{"compound": "BaAl4Te7", "space_group": "Pmn21, no. 31", "system": "gap: HSE06, wavelength: 450, thickness: 500", "method": "an independent-particle absorption spectrum (r²SCAN+rVV10, shifted to HSE06's gap)", "calculated height of the onset of absorption above the band gap [eV]": 0.43, "refractive index at 450 nm": 3.25, "birefringence at 450 nm": 0.144}
{"compound": "Li3BiO3", "space_group": "R-3, no. 148", "method": "HSEsol", "calculated least direct gap [eV]": 4.03, "calculated band gap with spin-orbit coupling [eV]": 3.71, "density [g/cm³]": 5.05, "energy above competing phases [meV/atom]": 132}
{"compound": "W2Re4BeB2", "space_group": "Pbcn, no. 60", "method": "r2SCAN meta-GGA", "volume [Å³/atom]": 11.9}
{"compound": "ferroelectric sodium nitrite", "method": "HSE06 hybrid DFT", "calculated least direct gap [eV]": 4.55, "lab value": "optical gap 3.22 eV (77 K, optical absorption onset)"}